{"formula": "CaTaNO2", "sg": "I4/mcm", "case": "(100) surface plane, 8.1 Å film", "xc": "HSE06", "valence band maximum below the vacuum level [eV]": 5.8}
{"formula": "Ba4SbTe2Cl", "sg": "I4/mmm", "case": "(100) surface plane, 10.3 Å film", "xc": "HSE06", "valence band maximum below the vacuum level [eV]": 3.5}
{"formula": "CdHg3S2Te2", "sg": "R3m", "case": "(11-20) surface, 6.6 Å film", "xc": "LDA", "valence band maximum below the vacuum level [eV]": 5.5}
{"formula": "TiVO4", "sg": "Imm2", "case": "(010) surface plane, 5.6 Å film", "xc": "HSE06", "valence band maximum below the vacuum level [eV]": 6.2}
{"formula": "ordered Hf0.25Zr0.75S2", "sg": "P2/m", "case": "ultrathin sheet, 2 layers", "xc": "MGGAC", "valence band maximum below the vacuum level [eV]": 7.2}
{"formula": "CsAgSnCl6", "sg": "P312", "case": "(11-20) surface plane, 6.8 Å film", "xc": "PBEsol", "valence band maximum below the vacuum level [eV]": 6.5}
{"formula": "HfNAt", "case": "sheet", "xc": "LDA", "valence band maximum below the vacuum level [eV]": 5.3}
{"formula": "Cs2PoCl2Br4", "sg": "I4/mmm", "case": "(101) surface, 6.3 Å film", "xc": "HSE06", "valence band maximum below the vacuum level [eV]": 7.0}
{"formula": "K2HgCl4", "sg": "C2/m", "case": "(010) surface plane, 4.2 Å film", "xc": "PBEsol", "valence band maximum below the vacuum level [eV]": 7.0}
{"formula": "GaAl4As2Sb3", "sg": "I-4m2", "case": "(100) surface, 4.2 Å film", "xc": "HISS", "valence band maximum below the vacuum level [eV]": 5.6}
{"formula": "CdHg2S3", "sg": "Imm2", "case": "(010) surface plane, 12.4 Å film", "xc": "r²SCAN+rVV10", "valence band maximum below the vacuum level [eV]": 6.1}
{"formula": "anatase (TiO2)", "case": "(101) surface plane, 3.5 Å film", "expt.": "ionisation energy 8.07 eV ((101) face, photoelectron spectroscopy)", "xc": "HSE12s", "valence band maximum below the vacuum level [eV]": 9.2}